Simulation summary

Compound; Space group; System; Theory; Remark; Result; observed
beta-BeO; -; uniaxially strained by -2% along [110]; r2SCAN; -; "energy relative to the unstrained cell 3.239 meV/atom; uniaxial stress, positive in tension -7.285 GPa"; -
Au₄Cu; I4/mmm; -; PET-OMat-S (machine-learned potential); -; bulk modulus 133 GPa; -
ordered RbZnAs₀.₅Sb₀.₅; P-6m2; -; PET-OMat-S (machine-learned potential); -; "shear modulus (Hill average) 18.22 GPa; Young's modulus (Hill average) 43.98 GPa; elastic constant C11 73.77 GPa; elastic constant C12 17.91 GPa; elastic constant C13 6.98 GPa; elastic constant C33 33.81 GPa"; -
Heusler Co₂MnSb; -; pressure: 3 GPa; SCAN+rVV10; -; magnetic moment 1.5 μB per atom; -
ordered Mo₀.₅W₁.₅Ta; P-3m1; -; HSE06; -; computed band gap 0.0 eV; -
Ba₃SnS₄O; R3m; -; MACE-MPA-0 (machine-learned potential); -; formation energy -1.7 eV per atom; -
HgBiSbF₈; Cm; -; PBEsol; -; "mean electronic relative permittivity 3.298; long-wavelength refractive index (mean over directions) 1.816"; -
BaCaF4; I41/amd; -; LDA; -; lowest optical phonon at the zone centre (negative if imaginary) 118.8 cm⁻¹; -
PdPt; C2/m; -; rVV10; -; volume 16 Å³ per atom; -
Mg2Pb3; R-3m; +3.6% shear strain between [0001] and [11-20]; WC; doubtful; density of states within about 0.2 eV of the Fermi level 0.489 states/eV per atom; -
half-Heusler YPtSb; -; -; PBEsol; -; "Poisson's ratio (Hill average) 0.292; longitudinal speed of sound in a polycrystal 4.325 km/s; transverse speed of sound in a polycrystal 2.342 km/s; elastic Debye temperature 272.9 K"; longitudinal speed of sound 4.409 km/s (polycrystal, 92.4% dense, ultrasonic pulse echo), transverse speed of sound 2.512 km/s (polycrystal, 92.4% dense, ultrasonic pulse echo), Debye temperature 283 K (polycrystal, 92.4% dense, from elastic constants, from ultrasonic pulse-echo speeds of sound)
SrPtMg₂Si; I4mm; -; r2SCAN; -; formation energy -0.7 eV per atom; -
Cs₂Hg₃Pb₂S₈; P-1; -; PBEsol; -; "transverse speed of sound in a polycrystal 1.149 km/s; elastic Debye temperature 124.1 K"; -
B₂NP; P-4m2; biaxially strained by +2.4% in the (110) plane, cell otherwise fixed; vdW-DF2; -; computed band gap 1.8 eV; -
CaPt3P; I4mm; -; r2SCAN+SOC; -; computed band gap 0.0 eV; CaPt3P (antiperovskite-based tetragonal, P4/nmm): band gap 0 eV (a metal, no gap)
Au5Sn; R32; -0.75% uniaxial strain along [0001]; r2SCAN; -; density of states within about 0.2 eV of the Fermi level 0.272 states/eV per atom; -